Q: What does DFT (r2SCAN) give for tetragonal KNi2Se2 (potassium nickel selenide) [I4/mmm]?
A: The ΔHf is -0.59 eV per atom.

Task: estimate the TPSS result for trigonal Ta2WMoN4 (tantalum tungsten molybdenum nitride) [P3m1] (remark: doubtful: it includes the strain energy of another functional's geometry).
Answer: ΔHf -0.72 eV per atom

Q: What does DFT-LDA give for tetragonal ZrMnGe (zirconium manganese germanide) [I4/mmm] (uniaxial [001] strain of +0.75%)?
A: The mean density of states in a window of roughly ±0.2 eV centred on EF is 0.831 states/eV per atom, the spin polarization near the Fermi level is 37.65 % and the maximum local spin moment is 1.282 Bohr magnetons.

Q: What does DFT (PBEsol) give for ReFe2Al [F-43m]?
A: The atomic volume is 12.2 Å^3/atom.

Task: estimate the DFT (PBEsol) result for tetragonal Au2CdSiTe4 [I-42m].
Answer: atomic volume 30.2 Å^3/atom

Q: What does SevenNet-0 (machine-learned potential) give for orthorhombic Cu2TiSe2Te [Imm2] ((001) biaxial strain, ε = +3%)?
A: The strain energy is 4.155 meV/atom and the avg. in-plane stress (+ = tension) is 0.918 GPa.

Task: estimate the PET-OMAD-S (machine-learned potential) result for tetragonal Ta4Mo3W intermetallic [P4/mmm].
Answer: lowest optical-branch frequency at the BZ center (negative for an imaginary mode) 48.20 1/cm

Q: What does DFT (r2SCAN) give for monoclinic Ni3Si4 (nickel silicide) [C2/m] ((010) biaxial strain, ε = +1.2%) (remark: doubtful: the k-mesh, or the interpolation on it, may be too coarse)?
A: The mean density of states in a window of roughly ±0.2 eV centred on EF is 0.311 states/eV per atom.

Q: What does DFT (r2SCAN) give for tetragonal HfZrNi2Si4 (hafnium zirconium nickel silicide) [P4mm] (under an applied pressure of 2 GPa)?
A: The volumetric change is -1.348 %.

Q: What does LAK give for trigonal Ni3CuAl6 intermetallic [P3m1] (remark: doubtful: it includes the strain energy of another functional's geometry)?
A: The ΔHf is -0.48 eV per atom.

Task: estimate the BEEF-vdW result for YScGe [I4/mmm].
Answer: mean density of states in a window of roughly ±0.2 eV centred on EF 1.265 states/eV per atom

Task: estimate the DFT (PBEsol) result for orthorhombic NdNiAl2 intermetallic [Cmcm] (uniaxial [001] strain of -2%).
Answer: longest Al–X distance (X = first-shell neighbor) 2.786 Å

Q: What does hybrid DFT (HSE06) give for monoclinic Ba4AgP (barium silver phosphide) [P2/m]?
A: The mean density of states in a window of roughly ±0.2 eV centred on EF is 0.556 states/eV per atom.

Task: estimate the PBEsol+D3(BJ) result for phenacite-type Ge3N4 (+1.2% shear, axes [1-100] and [11-20]).
Answer: calculated direct gap Eg,dir 2.328 eV

Task: estimate the DFT (PBEsol) result for rhombohedral TlGaF6 (thallium gallium fluoride) [R-3].
Answer: second-order elastic constant C33 74.84 GPa, second-order elastic constant C44 41.30 GPa, VRH Poisson's ratio 0.191, polycrystalline longitudinal sound velocity 3.192 km s⁻¹, S-wave velocity of the polycrystalline material 1.973 km s⁻¹ and θD from elastic constants 271.6 K

Task: estimate the DFT (r2SCAN) result for monoclinic Ba3Cu2P4 (barium copper phosphide) [C2/m] (remark: doubtful).
Answer: mean density of states in a window of roughly ±0.2 eV centred on EF 0.350 states/eV per atom

Task: estimate the DFT (PBEsol) result for orthorhombic BaCa2Sn4 intermetallic [Immm].
Answer: a 4.498 Å, b-axis lattice constant 4.839 Å, unit-cell parameter c 20.31 Å, density ρ 5.200 g/cm³ and ⟨dNN⟩ 3.068 Å

Task: estimate the hybrid DFT (HSE06) result for cubic Cr3Ge (chromium germanide) [Fm-3m].
Answer: magnetization M 0.50 Bohr magnetons per atom

Task: estimate the SCAN+rVV10 result for monoclinic ZrS3 (zirconium sulfide) [P2_1/m] (+6.75% shear, axes [001] and [010]) (remark: doubtful).
Answer: orientationally averaged effective hole mass (harmonic average) 1.036 m_e
Experimentally, unstrained ZrS3 (P21/m) has a hole mass of 0.49 m_e (along a, nano-ARPES).

Task: estimate the r2SCAN+rVV10 result for cubic NbMnRuGa intermetallic [F-43m] (ε_biax = -4.5% in the (001) plane, all other strains zero).
Answer: mean density of states in a window of roughly ±0.2 eV centred on EF 0.707 states/eV per atom, mean Fermi velocity ⟨vF⟩ 2.249 10⁵ m/s, spin polarization near the Fermi level -92.87 %, maximum local spin moment 1.129 Bohr magnetons, strain energy 96.85 meV/atom and avg. in-plane stress (+ = tension) -27.48 GPa

Task: estimate the DFT (r2SCAN) result for rhombohedral Rb2KAg3Sb2 (rubidium potassium silver antimonide) [R-3m] ((10-10) biaxial strain, ε = +1%).
Answer: strain energy 0.525 meV/atom and avg. in-plane stress (+ = tension) 0.253 GPa

Q: What does DFT (r2SCAN) give for Hf2Nb2WC5 [R3m] (at 3 GPa)?
A: The volumetric change is -0.983 %.

Q: What does DFT (PBEsol) give for MgAgZn2Se4 [Fmm2]?
A: The atomic volume is 23.9 Å^3/atom.

Q: What does SCAN+rVV10 give for monoclinic PdSnSe4 (palladium tin selenide) [C2/m] (initial space group C2/m)?
A: The ΔHf is -0.35 eV per atom.